Computed values

r2SCAN+rVV10 gives monoclinic NbTlOBr4 (C2) a lattice constant a of 13.07 Å, a lattice constant b of 3.971 Å, a lattice constant c of 7.656 Å, a density of 5.553 g/cm³, a mean distance to the nearest neighbour of 2.439 Å and a β of the conventional cell of 107.6 °. Measurements on it find a = 13.049, b = 4.027, c = 7.706 Å (crystal structure determination, on the paper's own axes).
DFT-HSE06 predicts that rhombohedral GeSi3 (R3m) (-0.8% biaxial strain in the (0001) plane) has a calculated smallest direct gap of 1.984 eV.
DFT-HSE06 gives rhombohedral Al2Ga3P2Sb3 (R3m) (+1% biaxial strain in the (0001) plane) (remark: without LO-TO splitting) a top optical phonon of 387 cm-1.
PET-OMAD-S (machine-learned potential) gives trigonal Al5InAs3P3 (P3m1) (-3% biaxial strain in the (0001) plane, other dimensions held) an energy relative to the unstrained cell of 23.45 meV/atom and a mean in-plane stress, positive in tension of -5.954 GPa.